Computed values

formula  symmetry  case  theory  result  experiment
TiIr2NbO8  Cmmm  -  r2SCAN  density of electronic states g(E) within roughly 0.4 eV on either side of the Fermi level 0.276 states/eV per atom  -
2H-TaS2  -  isolated sheet, 1-layer slab  r2SCAN  electron work function 6.0 eV  TaS2 (P63/mmc): work function = 5.6 eV